Simulation summary

| crystal | symmetry | method | volume [Å³/atom] | experiment |
|---|---|---|---|---|
| Y2C electride | R-3m | revPBE+D3 | 22.1 | volume 22.71 Å³/atom (diffraction) |